Compound, Space group, Case, Theory, Remark, Magnetic moment [μB per atom], measured
Mn2CoIn, F-43m, -, LDA, not the ground state, 1.9, "saturation moment per atom = 0.475 μB (polycrystal, 5 K, SQUID)"
In2TiY2, Immm, fixed Y2ScIn2 cell, LAK, -, 0.4, -
Pt3CoO6, Cmmm, 2 GPa, LDA+U, not the ground state, 0.3, -
Mn3Sn, P4mm, -, PBEsol, -, 0.0, -
GaRh2Mn, Fm-3m, uniaxially strained by +0.75% along [001], r2SCAN, -, 1.1, -
VAu, P4/nmm, -, HISS, -, 0.9, -
NiPd2CoFe2, P4mm, -, PBEsol, -, 1.5, -
Co2FeSb, I4/mmm, -, HSE12s, doubtful: the cell isn't fully relaxed, 1.7, -